Calculated properties

Rb2SSb2Se3 in No. 1
functional: MACE-MPA-0 (machine-learned potential)
average volume per atom: 37.9 Å³ per atom

NbS9TeW4 in No. 160
functional: r2SCAN+D3(BJ)
average volume per atom: 18.8 Å³ per atom

LuRbTe2 in No. 194
functional: MACE-MPA-0 (machine-learned potential)
remark: without LO-TO splitting
ω_max(Γ): 138 1/cm

GaInTe3 in No. 169
functional: PBEsol
hole conductivity effective mass (directional harmonic mean): 0.554 mₑ

ordered TiS0.5Se1.5 in No. 6
functional: rev-vdW-DF2
theoretical band gap: 0.00 eV

Al2GaLuN4 in No. 65
functional: DD-r2SCANH
theoretical band gap: 3.78 eV

Pt3Se8Sn in No. 164
functional: GFN1-xTB (tight binding)
remark: doubtful: it relaxed to a cell whose proportions differ from the given one's by over 8%
average volume per atom: 19.0 Å³ per atom

Hf2Sn in No. 139, biaxially strained by +3% in the (001) plane, cell otherwise fixed
functional: LDA
average vF: 3.310 10⁵ m/s

AlIn6Sb7 in No. 160, +1% [0001] uniaxial strain
functional: r2SCAN
average strain perpendicular to the loading direction: -0.216 %

LiNa2SbSe4 in No. 82
functional: HSE06
theoretical band gap: 2.16 eV

bismuthinite (Bi2S3) in Pnma
functional: rev-vdW-DF2
electron effective mass m*: 0.50 mₑ
experiment: electron mass 0.76 m_e (polycrystal, 3.4e+19 carriers per cm³, 295 K)

Pt6SbZn in No. 123, ε_biax = +2.4% in the (001) plane
functional: r2SCAN
average volume per atom: 15.9 Å³ per atom